Simulation summary

Calculations on Pt$_2$IrGe (space group Fmmm) with DFT-HSE06 yield an atomic volume of 14.8 Å³/atom.
With DFT-HSE06, we obtain for Y$_2$RuNiZn (space group Imm2) a heat of formation of -0.46 eV/atom.
With DFT-PBEsol, we obtain for Ca3MgPAsI2 (space group Pm) a heat of formation of -1.35 eV/atom.
With DFT-PBEsol, we obtain for TiVAs (space group P4/nmm) a frequency of the lowest Γ-point optical mode (negative values denote imaginary frequencies) of 104.5 cm^-1, a ρ$_{ph}$(300 K) in the ab plane of 32.55 micro-ohm cm, a c-axis resistivity due to electron-phonon scattering at 300 K of 129.5 micro-ohm cm, a λ$_{ep}$ of 0.600 and a conduction-electron mean free path at 300 K of 6.212 nm.
With mBEEF, we obtain for NaLiS (space group P4/nmm) an atomic volume of 17.0 Å³/atom.
With r²SCAN+D3(BJ)-ATM, we obtain for calcium ferrite-type SrSc$_2$O$_4$ a calculated E$_g$ of 4.02 eV.
Calculations on BaMg$_6$Al$_2$ (space group P4/mmm) with DFT-r2SCAN yield a heat of formation of -0.09 eV/atom.
With DFT-PBEsol, we obtain for MgTiIrGa (space group F$\bar{4}$3m) a harmonic average of the effective mass of holes over crystal directions of 0.708 m_e, a G$_{Hill}$ of 60.51 GPa, a Young's modulus E in the Hill approximation of 161.4 GPa, an elastic constant C$_{11}$ of 190.7 GPa and an elastic constant C$_{12}$ of 147.1 GPa.
Calculations on hexagonal ZrO (space group P-62m) with DFT-PBEsol yield an atomic volume of 12.6 Å³/atom. Measurements on ZrO (Fm-3m) find a volume of 12.33 Å³/atom (diffraction).
Calculations on Lu3Zr2N4 (space group P-3m1) with DFT-PBEsol yield a calculated E$_g$ of 0.00 eV.
Calculations on TaAs (space group R3m) with HSEsol yield a mean density of states in a window of roughly ±0.2 eV centred on E$_F$ of 0.337 states/eV per atom and an average electron speed at the Fermi level of 3.953 10⁵ m/s.
With DFT-PBEsol, we obtain for Rh$_2$ZnIn (space group P4/mmm) (lattice parameters set to Rh$_2$ZnAl values) a frequency of the lowest Γ-point optical mode (negative values denote imaginary frequencies) of 170.5 cm^-1.
Calculations on Ga2AlP2Sb (space group I-4m2) with SCAN yield a heat of formation of -0.39 eV/atom.
With PET-OMat-S (machine-learned potential), we obtain for La$_3$Tl$_3$S$_3$TeSe$_2$ (space group Cm) a heat of formation of -1.45 eV/atom.
With DFT (LDA), we obtain for NaSrIrH$_6$ (space group F$\bar{4}$3m) an atomic volume of 10.9 Å³/atom.
With DFT-PBEsol, we obtain for SiNbC$_2$ (space group I4$_1$/amd) a mean density of states in a window of roughly ±0.2 eV centred on E$_F$ of 0.402 states/eV per atom.